## PbAl2S4 (Cccm)
hybrid DFT (HSE06) results
calculated E_gap: 3.48 eV

## Ag2MgSiS4 (I-42m)
hybrid DFT (HSE06) results
energy cost of the most favourable interchange of two atoms of different species: 0.28 eV

## Ti3Zn2N (P4132)
r2SCAN+rVV10 results
crystallographic density D_x: 6.08 g/cm3
decomposition energy (negative if stable): 48 meV atom⁻¹
cohesive energy of the solid: 4.69 eV atom⁻¹
D(E_F): 0.74 per eV per atom

## Fe4Ti2O9 (P-1), element: O
r2SCAN+U results
surface oxygen vacancy formation energy: 3.69 eV

## K3VO4 (I-42m)
DFT (r2SCAN) results
incompressibility: 38 GPa

## HgGa4As4S (R3m)
hybrid DFT (HSE06) results
calculated E_gap: 1.15 eV

## CuAu2AsO4 (P1)
the study of doping limits (r2SCAN, against HSE06's band edges) results
n-type Fermi-level pinning position below the conduction band edge: 0.96 eV

## BaGa2Si2O8 (C2/c)
hybrid DFT (HSE06) results
calculated smallest direct band-gap energy E_g,dir: 6.02 eV

## Ge8Se7S (P-1), (001) surface
r2SCAN+D4 results
ionization potential (IP): 5.02 eV

## L12 YPd3 (Pm-3m), (111) surface
the study of a molecule's splitting in DFT (r2SCAN, on a path from the gas that only a learned potential relaxed) results
remark: on (111)
DFT-r2SCAN reaction barrier for H2S dissociation starting from the free molecule and clean surface: 0.00 eV

## NaBi5Ta4O18 (Cm)
hybrid DFT (HSE06) results
calculated smallest direct band-gap energy E_g,dir: 4.31 eV

## YMg10Ag2 (Fmmm), (011) surface
DFT (r2SCAN) results
surface energy σ: 0.86 J/m^2

## C6N4S2Cl2 (P21/c), P on the S site (PS)
r2SCAN+rVV10, against HSE06's band edges results
dopant acceptor level above the VBM: 1.70 eV
depth of the deepest CTL from the closest band edge: 1.49 eV

## Mg3SeS2 (Cc)
DFT (r2SCAN) results
crystallographic density D_x: 2.51 g/cm3
decomposition energy (negative if stable): 27 meV atom⁻¹
cohesive energy of the solid: 3.84 eV atom⁻¹

## MgB7 (Imma)
hybrid DFT (HSE06) results
volume per atom: 7.8 A^3/atom
measured: volume 7.95 Å³/atom (293 K, diffraction)

## AgZnInSe3 (Cm)
r2SCAN+rVV10 results
crystallographic density D_x: 5.64 g/cm3
decomposition energy (negative if stable): 18 meV atom⁻¹
cohesive energy of the solid: 3.19 eV atom⁻¹